Computed values

Calculations on PbBiS₂F in P4/nmm with optB86b-vdW yield a magnetic moment of 0.00 Bohr magnetons per atom.

With HSE06+D3, we obtain for NbI₂Cl₂ in Immm a calculated minimum direct energy gap of 1.85 eV, a crystallographic density Dx of 4.84 g/cm^3 and a ΔE vs. competing phases of -32 meV per atom.

With vdW-DF3-opt2, we obtain for 1T-moly disulfide in P3̄m1 a formation energy from the elements of -0.70 eV per atom. In the lab, MoS2 (molybdenite, P63/mmc) shows a formation enthalpy of -271.8 kJ/mol (298.15 K).

Calculations on ordered inverse spinel magnesium indate in P4₁22 (temperature: 300) with DFT (r2SCAN) yield a lattice thermal conductivity along the most conductive direction at 300 K (BTE, r2SCAN) of 15.31 W/(m K), a mean κ_lat at 300 K with no phonon–isotope scattering (r2SCAN phonon BTE) of 14.56 W/(m K), a four-phonon contribution to the total scattering rate of heat-carrying phonons at 300 K (BTE, r2SCAN) of 2.9 %, a mean free path above which phonons carry half of the heat at 300 K (Boltzmann transport, r²SCAN) of 222.0 nm, a lattice contribution to the thermal conductivity along a at 300 K (Boltzmann transport, r2SCAN functional) of 14.13 W/(m K) and a b-axis κl at T = 300 K obtained by solving the BTE with the r²SCAN functional of 14.13 W/(m K).

With DFT (r2SCAN), we obtain for Ca₂PI in R3̄m a crystallographic density Dx of 3.33 g/cm^3, a ΔE vs. competing phases of -61 meV per atom and a crystal binding energy relative to isolated atoms of 3.85 eV per atom.

With r2SCANh, of the electrons alone, at long wavelengths, we obtain for ilmenite NaBiO3 in R-3 a refractive index anisotropy (Δn) of 0.340 and a refractive index n of 1.938.

Calculations on Sc₁₀Ge₃Te₃ in P6̄2m with DFT (r2SCAN) yield a crystallographic density Dx of 5.11 g/cm^3, a ΔE vs. competing phases of 56 meV per atom, a crystal binding energy relative to isolated atoms of 4.59 eV per atom and a total DOS at the Fermi energy of 0.53 per eV per atom.

Calculations on Mg₂InAsN₄ in Pmn2₁ with hybrid DFT (HSE06) yield a 300 K lattice thermal conductivity (LTC) along a from the Peierls–Boltzmann equation using HSE06 of 42.46 W/(m K), a HSE06-BTE κl ∥ b at 300 K of 32.34 W/(m K), a component of the lattice thermal conductivity tensor along c at 300 K (DFT-HSE06, BTE) of 43.20 W/(m K), a Λ at κ_cum/κL = 0.5 (HSE06 phonon BTE, 300 K) of 462.5 nm, a κL,avg (300 K, isotopically pure, BTE, HSE06) of 39.91 W/(m K) and a proportion of heat-carrying phonon scattering due to 4-phonon interactions at 300 K (Peierls-Boltzmann equation, HSE06 hybrid functional) of 2.5 %.

With hybrid DFT (HSE06), we obtain for Cu₂ZnSiTe₂S₂ in Fmm2 (temperature: 300) a κL along the highest-κL direction (BTE, HSE06, 300 K) of 5.08 W/(m K), a κL,avg (300 K, isotopically pure, BTE, HSE06) of 4.33 W/(m K), a proportion of heat-carrying phonon scattering due to 4-phonon interactions at 300 K (Peierls-Boltzmann equation, HSE06 hybrid functional) of 15.1 %, a Λ at κ_cum/κL = 0.5 (HSE06 phonon BTE, 300 K) of 90.6 nm, a 300 K lattice thermal conductivity (LTC) along a from the Peierls–Boltzmann equation using HSE06 of 3.99 W/(m K) and a HSE06-BTE κl ∥ b at 300 K of 5.08 W/(m K).

Calculations on the (111) facet of samarium orthochromite (SmCrO₃) in Pnma with r2SCAN+U (remark: may be polar) yield a specific surface energy of 1.97 J m-2.

With r2SCAN+rVV10, we obtain for Li₂MgH₄ in Pbam a crystallographic density Dx of 1.07 g/cm^3, a ΔE vs. competing phases of 21 meV per atom and a crystal binding energy relative to isolated atoms of 2.43 eV per atom.

Calculations on La₂CF in R3̄m with r2SCAN, from the optical spectrum yield a free-carrier plasma energy of 4.29 eV.

With r2SCAN+rVV10, we obtain for pyrochlore Tl₂Ge₂O₇ a mean atomic volume of 11.0 Å3/atom.

Calculations on Mg2CdTe3 in Cmc21 with DFT (r2SCAN) yield a mean atomic volume of 34.3 Å3/atom.

Calculations on Mn₂Ga₃ in P3̄m1 (double counting: fixed, bands: r2scan, kelvin: 600) with r2SCAN+DMFT at 600 K with a fixed double counting, paramagnetic, with an assumed rate for phonons yield an electrical resistivity at 600 K from dynamical mean-field theory of 189 micro-ohm cm and a DFT+DMFT thermopower S(600 K) of -1.3 μV K⁻¹.

Calculations on LuPdSn in P6̄2m with DFT (r2SCAN) yield a formation energy from the elements of -0.92 eV per atom.

With r2SCAN, for the best-conducting or the mean polarisation, we obtain for Ti₅In₂Sb in I4/mcm (wavelength: 633, thickness: 10) (remark: above a zero of ε1 at 0.45 eV that is too damped to count) a lowest plasmon energy (best-conducting or mean polarization) of 15.46 eV.

With DFT (r2SCAN), we obtain for MgTi4O9 in C2/m a formation energy from the elements of -3.17 eV per atom.

Calculations on Mn2Fe in I4/mmm with r2SCAN+DMFT at 600 K with a fixed double counting, paramagnetic, with an assumed rate for phonons yield an electrical resistivity at 600 K from dynamical mean-field theory of 94 micro-ohm cm and a S(600 K) from paramagnetic DMFT of -2 μV K⁻¹.

With DFT (r2SCAN), we obtain for Ca₃MoO₆ in R3̄ a crystallographic density Dx of 3.76 g/cm^3, a ΔE vs. competing phases of -1 meV per atom and a crystal binding energy relative to isolated atoms of 5.83 eV per atom.

With DFT (r2SCAN), we obtain for Sc₂ZrN₃ in Immm a shear modulus of 176 GPa and an elastic modulus (E) of 421 GPa.

Calculations on Hf₉W₄As in P6₃/mmc with DFT (r2SCAN) yield a calculated bandgap energy of 0.00 eV.

Calculations on Ca₂YAu₃ in Cmcm (spin-orbit: if heavy) with the bands' velocities (r2SCAN, with PBEsol's spin-orbit correction) yield a plasma energy ħω_p calculated with r2SCAN, including any SOC shift of 3.47 eV.

With DFT (r2SCAN), we obtain for strontium boride (SrB₆) in Pm3̄m a crystallographic density Dx of 3.44 g/cm^3, a ΔE vs. competing phases of -254 meV per atom, a crystal binding energy relative to isolated atoms of 6.09 eV per atom and a total DOS at the Fermi energy of 0.01 per eV per atom. When it is measured, the density is 3.39 g/cm³ (288 K).

Calculations on Mg₃MoN₄ in Pmn2₁ with MPB, on r2SCAN with the gap of HSE06 yield a shortest anomalous-dispersion wavelength λ_min of a waveguide of 664 nm.

With r2SCAN+rVV10, we obtain for melilite-type Ho₂Be₂GeO₇ a formation energy from the elements of -3.21 eV per atom.

With the Boltzmann equation for a metal (r2SCAN, scaled by Ziman's formula, with PBEsol's spin-orbit correction), we obtain for ScPdSn in P6̄2c a r2SCAN Ziman electron-phonon resistivity at 77 K, SOC-corrected where applicable of 24.83 micro-ohm cm.

With DFT (r2SCAN), we obtain for Mn₃Fe₃(PO₄)₄ in P2₁ a compression modulus of 84 GPa.

With hybrid DFT (HSE06), we obtain for BaMnPF in P4/nmm a mean atomic volume of 21.2 Å3/atom. Experiment gives BaMnPF (P4/nmm) a volume of 20.75 Å³/atom (293 K, diffraction).

Calculations on Zr₂TcIn in P4/mmm with DFT (r2SCAN) yield a shear modulus of 61 GPa and an elastic modulus (E) of 158 GPa.

Calculations on the (311̄) facet of SrZn₃O₄ in Cm with DFT (r2SCAN) yield a specific surface energy of 0.86 J m-2.

Calculations on the (10-12) surface of Zr4GeC3 in P63/mmc with DFT (r2SCAN) yield a specific surface energy of 2.24 J m-2.